Task: estimate the r²SCAN+rVV10 result for LuCu4 (space group I4/m).
Answer: calculated band gap 0.00 eV

Task: estimate the DFT-r2SCAN result for hexagonal HoCo3B2 (space group P6/mmm).
Answer: volume 10.6 Å³ per atom
Measurements on it find a volume of 10.99 Å³/atom (diffraction).

Task: estimate the DFT-PBEsol result for Sr2SnIrO6 (space group C2/m).
Answer: lowest optical phonon at the zone centre (negative if imaginary) 80.84 cm⁻¹

Task: estimate the DFT-PBEsol result for tetragonal HfTaV2Ge2 (space group P4mm).
Answer: energy of formation -0.56 eV per atom

Q: What does DFT-PBEsol give for rutile MgF2 (space group P42/mnm) (+3% biaxial strain in the (110) plane) (remark: without LO-TO splitting)?
A: The top optical phonon is 481 cm⁻¹.
Experimentally, unstrained MgF2 (rutile, P42/mnm) has a highest zone-centre phonon of 511.2 cm⁻¹ (single crystal, 300 K, Raman spectroscopy).

Q: What does MS-B86bl give for orthorhombic In3Al2B3P8 (space group P222)?
A: The volume is 18.7 Å³ per atom.

Q: What does DFT (LDA) give for monoclinic neptunium disilicide (space group C2/c) (biaxially strained by +3% in the (001) plane)?
A: The net moment is 0.00 μB per atom.

Q: What does DFT-PBEsol give for orthorhombic Ta2TiMoSi4 (space group Pmm2) (under uniaxial strain of +1% in the [010] direction, other dimensions fixed)?
A: The density of states within about 0.2 eV of the Fermi level is 0.438 states/eV per atom, the energy relative to the unstrained cell is 1.521 meV/atom and the uniaxial stress, positive in tension is 3.457 GPa.

Q: What does r²SCAN+SOC give for TaNbMo12 (space group R-3)?
A: The density of states within about 0.4 eV of the Fermi level is 0.516 states/eV per atom.

Q: What does DFT-r2SCAN give for orthorhombic BaAg2 (space group Imma) (using the BaZn2 cell parameters)?
A: The density of states within about 0.4 eV of the Fermi level is 0.438 states/eV per atom, the shear modulus (Hill average) is 17.10 GPa, the Young's modulus (Hill average) is 46.46 GPa, the Poisson's ratio (Hill average) is 0.359, the longitudinal speed of sound in a polycrystal is 3.198 km/s and the transverse speed of sound in a polycrystal is 1.501 km/s.

Q: What does DFT-r2SCAN give for trigonal AuCuBrI (space group P3m1) (remark: without LO-TO splitting)?
A: The top optical phonon is 176 cm⁻¹.

Q: What does DFT-r2SCAN give for orthorhombic TaTi3C2Ge2 (space group Pmm2) (-0.8% strain applied along the [001] axis)?
A: The energy relative to the unstrained cell is 0.807 meV/atom and the uniaxial stress, positive in tension is -2.035 GPa.

Q: What does DFT-r2SCAN give for orthorhombic GaSc2B2P4N (space group Imm2) (using the GaAl2B2P4N cell parameters)?
A: The mean distance to the nearest neighbour is 1.932 Å and the mean distance from the Sc site to its 4 nearest neighbours is 2.454 Å.

Q: What does HISS give for tetragonal EuMgAl3 (space group I-4m2)?
A: The lowest optical phonon at the zone centre (negative if imaginary) is 103.9 cm⁻¹.

Q: What does DFT-PBEsol give for hexagonal barium digermanide (space group P6/mmm)?
A: The bulk modulus is 43 GPa.

Q: What does TM give for cubic FeIrMnGa (space group F-43m)?
A: The density of states within about 0.2 eV of the Fermi level is 0.671 states/eV per atom, the mean Fermi velocity is 3.415 10⁵ m/s, the spin polarisation near the Fermi level is -49.15 % and the largest spin moment on one atom is 3.017 μB.

Task: estimate the DFT-HSE06 result for Ba3SrTi4O10 (space group I4/mmm).
Answer: density of states within about 0.4 eV of the Fermi level 0.188 states/eV per atom, spin polarisation near the Fermi level 44.96 % and largest spin moment on one atom 0.194 μB

Q: What does HSE12s give for tetragonal TaW6Ru (space group P4/mmm)?
A: The calculated band gap is 0.00 eV.

Task: estimate the DFT-HSE06 result for tetragonal KFe2S2 (space group I4/mmm).
Answer: density of states within about 0.2 eV of the Fermi level 0.222 states/eV per atom

Task: estimate the SOGGA result for cubic Mn2CoMg (space group F-43m) (remark: not the ground state).
Answer: energy of formation 0.40 eV per atom

Task: estimate the r²SCAN-L result for a 2D sheet of ordered GeS1.5Se0.5 (using the Sn2S3Se cell parameters).
Answer: ionization potential 6.66 eV

Q: What does DFT-PBEsol give for In3AuSb4 (space group P4/mmm)?
A: The volume is 26.3 Å³ per atom.

Q: What does SevenNet-l3i5 (machine-learned potential) give for monoclinic CaAgZnSi2 (space group C2)?
A: The shear modulus (Hill average) is 26.44 GPa, the Young's modulus (Hill average) is 70.64 GPa, the highest zone-centre vibration of the computed cell is 452.3 cm⁻¹, the energy relative to the I-4m2 order is 5.153 meV/atom, the Poisson's ratio (Hill average) is 0.336 and the longitudinal speed of sound in a polycrystal is 4.728 km/s.

Task: estimate the MS1 result for chromium gallium carbide MAX phase.
Answer: density of states within about 0.2 eV of the Fermi level 0.589 states/eV per atom